compound, symmetry, system, theory, remark, result, experiment
Cu2PF, P-4m2, -, SevenNet-0 (machine-learned potential), -, elastic constant C44 9.76 GPa; Poisson's ratio (Hill average) 0.417; longitudinal speed of sound in a polycrystal 4.612 km/s; transverse speed of sound in a polycrystal 1.742 km/s; elastic Debye temperature 248.2 K, -
cubic NZr, -, -, DFT-PBEsol, -, elastic constant C44 121.8 GPa; Poisson's ratio (Hill average) 0.253; longitudinal speed of sound in a polycrystal 8.079 km/s; transverse speed of sound in a polycrystal 4.649 km/s; elastic Debye temperature 675.4 K, "C44 = 138 GPa (rock salt), Poisson's ratio = 0.26, Debye temperature = 515 K (B1, calorimetric, computed per mole of metal atoms, not per mole of all atoms, low-temperature specific heat)"
Fe2Pd5Pt, P4/mmm, -, PET-OMat-S (machine-learned potential), -, elastic constant C44 96.69 GPa; Poisson's ratio (Hill average) 0.307; longitudinal speed of sound in a polycrystal 4.549 km/s; transverse speed of sound in a polycrystal 2.402 km/s; elastic Debye temperature 326.2 K, -
alpha-cristobalite-like CO2, P41212, -, DFT (r2SCAN), -, elastic constant C44 208.5 GPa; Poisson's ratio (Hill average) 0.117; longitudinal speed of sound in a polycrystal 10.28 km/s; transverse speed of sound in a polycrystal 6.769 km/s; elastic Debye temperature 1128 K, "CO2 (Pa-3): Poisson's ratio = 0.26 (80 K), longitudinal speed of sound = 2.9 km/s (80 K, sound velocity measurement by Yamashita and Kato), transverse speed of sound = 1.65 km/s (80 K, sound velocity measurement by Yamashita and Kato); CO2 (solid, Pa-3): Debye temperature = 140 K (calorimetric, from low-temperature heat capacity)"
Ba3SnNb2O9, P4/mmm, -, MACE-MPA-0 (machine-learned potential), -, elastic constant C44 66.04 GPa; Poisson's ratio (Hill average) 0.261; longitudinal speed of sound in a polycrystal 5.920 km/s; transverse speed of sound in a polycrystal 3.368 km/s; elastic Debye temperature 456.2 K, -
Ga2SSe, P-6m2, -, PET-OMat-S+D3(BJ) (machine-learned potential), -, elastic constant C44 9.18 GPa; Poisson's ratio (Hill average) 0.240, -
Ni3Pd, P-6m2, -, MACE-MPA-0 (machine-learned potential), -, elastic constant C44 65.35 GPa; Poisson's ratio (Hill average) 0.326; longitudinal speed of sound in a polycrystal 5.561 km/s; transverse speed of sound in a polycrystal 2.826 km/s; elastic Debye temperature 409.3 K, -
Pd, Fm-3m, -, PW91, -, elastic constant C44 62.47 GPa; Poisson's ratio (Hill average) 0.386; longitudinal speed of sound in a polycrystal 4.420 km/s; transverse speed of sound in a polycrystal 1.904 km/s; elastic Debye temperature 257.7 K, "C44 = 71.6 GPa (single crystal, 298 K), Poisson's ratio = 0.393 (polycrystal, 291 K, cast), longitudinal speed of sound = 4540 m/s (fcc, 293 K), transverse speed of sound = 1900 m/s (fcc), Debye temperature = 275 K (from elastic constants, elastic constants extrapolated to 0 K)"
CdClNZn, P3m1, -, PET-OMat-S+D3(BJ) (machine-learned potential), -, elastic constant C44 3.29 GPa; Poisson's ratio (Hill average) 0.421, -
NaNbO2S, P4/mmm, -, PET-OMat-S (machine-learned potential), -, elastic constant C44 41.82 GPa; Poisson's ratio (Hill average) 0.259; longitudinal speed of sound in a polycrystal 7.798 km/s; transverse speed of sound in a polycrystal 4.450 km/s; elastic Debye temperature 585.5 K, -
Li2PtCd, F-43m, -, DFT-PBE, -, elastic constant C44 33.53 GPa; Poisson's ratio (Hill average) 0.416, -
FeSb3, Im-3, on the lattice of RhSb3, DFT-PBEsol, -, elastic constant C44 35.23 GPa; largest spin moment on one atom 1.018 μB; Poisson's ratio (Hill average) 0.228; longitudinal speed of sound in a polycrystal 4.192 km/s; transverse speed of sound in a polycrystal 2.489 km/s; elastic Debye temperature 281.7 K, "FeSb3 (skutterudite, Im-3): Debye temperature = 245 K (film, from elastic constants, nuclear inelastic scattering)"
Ga4NP2Sb, P-4m2, -, PET-OMAD-S (machine-learned potential), -, elastic constant C44 49.77 GPa; Poisson's ratio (Hill average) 0.301; Vickers hardness (empirical estimate) 5.883 GPa; longitudinal speed of sound in a polycrystal 5.159 km/s; transverse speed of sound in a polycrystal 2.754 km/s; elastic Debye temperature 341.7 K, -
Fe4Ni2Pt, R-3m, -, EAM (force field), -, elastic constant C44 56.35 GPa, -
CTa2, P-3m1, on the lattice of CV2, PET-MAD-S 1.6 (machine-learned potential), -, elastic constant C44 230.4 GPa; Poisson's ratio (Hill average) 0.329; longitudinal speed of sound in a polycrystal 7.219 km/s; transverse speed of sound in a polycrystal 3.643 km/s; elastic Debye temperature 551.0 K, -
AgInTe2, I-42d, -, DFT-PBEsol, -, elastic constant C44 20.20 GPa; Poisson's ratio (Hill average) 0.353; longitudinal speed of sound in a polycrystal 3.257 km/s; transverse speed of sound in a polycrystal 1.552 km/s; elastic Debye temperature 162.0 K, "longitudinal speed of sound = 3.12 km/s (at room temperature, by ultrasonic pulse-echo, on a polycrystal), transverse speed of sound = 1.516 km/s (diamond-like, ceramic, ultrasonic resonance interference), Debye temperature = 156 K (chalcopyrite, calorimetric, 0 K value, low-temperature specific heat)"
TlGaPAs, R3m, -, PET-MAD-S 1.6 (machine-learned potential), -, elastic constant C44 25.94 GPa; Poisson's ratio (Hill average) 0.289; longitudinal speed of sound in a polycrystal 3.927 km/s; transverse speed of sound in a polycrystal 2.139 km/s; elastic Debye temperature 242.1 K, -
GaN5Sc4, I4/m, -, PET-OMat-S (machine-learned potential), -, elastic constant C44 147.7 GPa; Poisson's ratio (Hill average) 0.229; longitudinal speed of sound in a polycrystal 8.739 km/s; transverse speed of sound in a polycrystal 5.181 km/s; elastic Debye temperature 762.2 K, -
In3PAs2, I-4m2, -, DFT-PBE, doubtful, elastic constant C44 32.86 GPa; Poisson's ratio (Hill average) 0.294; Vickers hardness (empirical estimate) 3.737 GPa; longitudinal speed of sound in a polycrystal 4.079 km/s; transverse speed of sound in a polycrystal 2.204 km/s; elastic Debye temperature 239.7 K, -
Al3CoCuNi, P3m1, -, EAM (force field), -, elastic constant C44 22.39 GPa; Poisson's ratio (Hill average) 0.382; longitudinal speed of sound in a polycrystal 4.595 km/s; transverse speed of sound in a polycrystal 2.008 km/s; elastic Debye temperature 284.6 K, -
Eu3O2S, P-3m1, -, MACE-MPA-0 (machine-learned potential), -, elastic constant C44 54.12 GPa; Poisson's ratio (Hill average) 0.235; longitudinal speed of sound in a polycrystal 4.317 km/s; transverse speed of sound in a polycrystal 2.539 km/s; elastic Debye temperature 313.7 K, -
C8Si5Ta3, P-4, -, PET-OMAD-S (machine-learned potential), -, elastic constant C44 96.37 GPa; Poisson's ratio (Hill average) 0.316; longitudinal speed of sound in a polycrystal 6.729 km/s; transverse speed of sound in a polycrystal 3.490 km/s; elastic Debye temperature 511.4 K, -
Bi2P2Zn4Zr, P4/mmm, -, MACE-MPA-0 (machine-learned potential), -, elastic constant C44 16.71 GPa, -
As2Li2Mg3Se, P4/mmm, -, PET-OMAD-S (machine-learned potential), -, elastic constant C44 20.97 GPa, -